Si on P's site in Mg2P2Se6 in C2/m was studied in r2SCAN+rVV10, against HSE06's band edges (remark: relaxed again to a c axis 9% shorter than its try's), where its donor CTL below the CB minimum equals 2.87 eV, its dopant acceptor level above the VBM equals 0.14 eV and its deepest defect level measured from the nearest band edge equals 0.14 eV. the monoclinic TiRe2FeAl2(110) surface in C2/m, no. 12 was studied in r2SCAN, where its E_surf equals 2.27 J/m^2. orthorhombic CsNbBAsO6 in Pna21, no. 33 was studied in HSE06, where its calculated smallest direct gap equals 4.28 eV and its calculated SOC-corrected band gap equals 4.27 eV. Within PBEsol, tetragonal Li2Pd2Al in I4/mmm, no. 139 is found to have a B_0 of 48 GPa. Within HSE06, Ca2Cd2As2S in R-3m is found to have a calculated VBM–CBM gap of 1.77 eV. cubic Ba2TaMoO6 in Fm-3m, no. 225 was studied in r2SCAN, where its shear modulus G equals 101 GPa and its E-modulus equals 253 GPa. Within r2SCAN, tetragonal tricobalt boride (Co3B) in I-4, no. 82 is found to have a shear modulus G of 105 GPa and an E-modulus of 275 GPa. When Co3B (amorphous) is measured, the Young's modulus is 176.5 GPa (293 K). Sc3Cu4Au in P4/mmm was studied in r2SCAN, where its average volume per atom equals 16.0 Å³/atom. the rhombohedral LaYI2Cl4(0001) surface in R32, no. 155 was studied in r2SCAN, where its E_surf equals 0.01 J/m^2. Within HSE06, tetragonal Cs2MgTe2 in P-4m2, no. 115 is found to have a calculated smallest direct gap of 2.07 eV and a calculated SOC-corrected band gap of 1.77 eV. Within a search for hops corrected in HSE06 (with a learned potential, which alone relaxed some or all structures), orthorhombic CaMn2O4 in Pnma, no. 62 (ion: Ca, by: vacancy, directions: 1) is found to have a Ca vacancy migration barrier along the lowest-energy path (HSE06) of 0.48 eV. tetragonal BaSc4RuIr3 in P4/nmm, no. 129 was studied in r2SCAN, where its formation energy per atom equals -0.84 eV per atom. Within r2SCAN, trigonal NaSc6N2 in P-3m1, no. 164 is found to have an average volume per atom of 19.6 Å³/atom. Within r2SCAN+rVV10, rhombohedral Ba4As2Br in R-3m, no. 166 is found to have a D_calc of 4.16 g cm⁻³, an energy relative to competing phases of 44 meV per atom, a cohesive energy of the solid of 3.90 eV per atom and a DOS at E_F of 0.23 per eV per atom. Within r2SCAN, the (21-30) surface of TaW3C4 in P-6m2 is found to have an E_surf of 3.65 J/m^2. kesterite Cu2CdGeS4 in I-4 was studied in r2SCAN+rVV10, where its calculated VBM–CBM gap equals 0.81 eV. Experimentally, Cu2CdGeS4 (Pmn21) has a band gap of 2.04 eV (powder, external quantum efficiency edge).